Crystal; Space group; Case; Functional; Remark; Result; lab value
rock-salt YN; Fm-3m; -0.75% uniaxial strain along [001]; LDA; -; average volume per atom 13.9 A^3/atom; unstrained YN (Fm-3m): volume 14.50 Å³/atom (diffraction)
2H-GaS; -; +2.25% shear deformation between [11-20] and [1-100]; r2SCAN+D3(BJ); -; theoretical Eg^dir 2.222 eV; unstrained GaS (hexagonal, P63/mmc): smallest direct gap 3.05 eV
CaMnAsH; #129; -; PBEsol; -; theoretical VBM–CBM gap 0.00 eV; -
Au8In intermetallic; #139; uniaxial strain ∥ [110]: -2.25%, transverse dimensions constant; r²SCAN; doubtful; density of states N(E) averaged over approximately EF ± 0.2 eV 0.302 states/eV per atom; -
potassium lithium rhodium oxide K2Li2RhO4; #12; -; PBEsol+DMFT; -; "maximum long-time d-shell magnetic moment in the paramagnetic phase 0.749 μ_B; largest instantaneous d-electron local moment 1.412 μ_B"; -
uranium silicide U3Si; #140; -; PET-MAD-S 1.6 (machine-learned potential); -; average volume per atom 18.7 A^3/atom; volume 19.77 Å³/atom (diffraction)
C7H3ClN2O2; P-1; at 1.5 GPa; rVV10; doubtful; reciprocal of the direction-averaged inverse hole effective mass 3.107 m_e; -
ZnGaAlSe3Te; #1; -; LDA; -; theoretical Eg^dir 1.447 eV; -
manganese aluminum titanium oxide MnAl2TiO6; #146; -; PBEsol; not the ground state; bulk elastic modulus 210 GPa; -
CsMg4N2As; #123; -; HSE06; -; theoretical VBM–CBM gap 1.15 eV; -
Ge4Se3Te; Pm; +1.6% uniaxial strain along [010]; GW (G0W0 from r2SCAN); -; theoretical Eg^dir 1.128 eV; -
thallium lead bromide TlPbBr3; #167; -; PBEsol; -; theoretical VBM–CBM gap 2.19 eV; -
KClF6; #166; -; PBEsol; -; minimum optical phonon frequency ω_min at the Γ point (imaginary modes negative) -53.66 cm-1; -
chromium chloride CrCl3; #221; at the lattice parameters of MoCl3; PBEsol; -; total magnetic moment per atom 0.75 μ_B/atom; unstrained CrCl3 (rhombohedral low-temperature phase, R-3): saturation moment per atom 0.75 μB (in a saturating field, 2 K, magnetization)
MgLa2VO6; R-3; -; WC; -; "density of states N(E) averaged over approximately EF ± 0.2 eV 0.433 states/eV per atom; spin polarization near the Fermi level 100 %; largest atomic spin magnetic moment 0.912 μ_B"; -
In2Al3P3S3; Pmm2; -; PBEsol; -; formation energy from the elements -0.58 eV/atom; -
tantalum silicide TaSi2; #12; uniaxially strained by -3% along [001]; PBEsol; -; "density of states N(E) averaged over approximately EF ± 0.2 eV 0.549 states/eV per atom; strain energy 12.16 meV atom⁻¹; uniaxial stress (tension positive) -7.796 GPa"; -
Fe2PtNi5 intermetallic; #65; ε_biax = +1.5% in the (001) plane; WC; -; "density of states N(E) averaged over approximately EF ± 0.2 eV 0.736 states/eV per atom; spin polarization near the Fermi level -58.05 %; largest atomic spin magnetic moment 2.913 μ_B"; -
barium zinc selenide Ba3ZnSe4; #167; uniaxially strained by +0.8% along [0001]; HSE06; -; "threshold energy for strong absorption (10 per micrometer) 3.531 eV; R(589 nm) 16.42 %; refractive index at a wavelength of 589 nm 2.363; k at 589 nm 0.000; refractive index at a wavelength of 193 nm 2.385; k at 193 nm 1.855"; -
Sn2TeS6; #162; -; r2SCAN+D3(BJ); -; "second-order elastic constant C13 11.32 GPa; second-order elastic constant C33 28.33 GPa; second-order elastic constant C44 8.65 GPa; Voigt-Reuss-Hill Poisson ratio ν_VRH 0.257"; -
Sb6TeSe3; Pm; +2.4% biaxial strain in the (100) plane; CHGNet 0.3.0 (machine-learned potential); -; average volume per atom 31.2 A^3/atom; -
ordered FeCoPd2As1.5P0.5; #42; -; optB86b-vdW; -; density of states N(E) averaged over approximately EF ± 0.4 eV 0.825 states/eV per atom; -
L11 PtCo; #166; -; PBEsol; -; average volume per atom 13.0 A^3/atom; PtCo (P4/mmm): volume 13.34 Å³/atom (diffraction)
lanthanum zirconium nitride LaZrN2; #123; -; HSE12; -; theoretical VBM–CBM gap 0.00 eV; -